DFT results

| Compound | Space group | System | Functional | Remark | top zone-centre optical mode [cm^-1] | experiment |
|---|---|---|---|---|---|---|
| Ge7Si | Amm2 | +6.75% shear strain between [001] and [100] | Tersoff (force field) | without LO-TO splitting | 432 | - |
| 2H-tungsten disulphide | - | - | r²SCAN+rVV10 | without LO-TO splitting | 441 | highest zone-centre phonon = 438 cm⁻¹ (at 300 K, by infrared reflectance, on a pressed pellet) |
| MgZnSe2 | R-3m | at 1.5 GPa | PET-MAD-S 1.6 (machine-learned potential) | without LO-TO splitting | 283 | - |
| cubic perovskite potassium magnesium trifluoride | - | - | GGA-PBE | without LO-TO splitting | 425 | highest zone-centre phonon = 456.7 cm⁻¹ (single crystal, infrared reflectivity at room temperature) |
| zinc germanium nitride | R3m, #160 | -1.6% equibiaxial strain in (0001) | PET-OMAD-S (machine-learned potential) | without LO-TO splitting | 776 | unstrained ZnGeN2 (Pna21): highest zone-centre phonon = 785.9 cm⁻¹ (single crystal, polarized micro-Raman) |
| MoSi2-type Au2Al | I4/mmm | - | EAM (force field) | without LO-TO splitting | 225 | - |
| Ir$_{2}$NiCu | P$\bar{6}$m2, #187 | - | SevenNet-0 (machine-learned potential) | without LO-TO splitting | 225 | - |
| Cd$_{2}$SSe | R3m, #160 | - | PBE+D3 | without LO-TO splitting | 259 | - |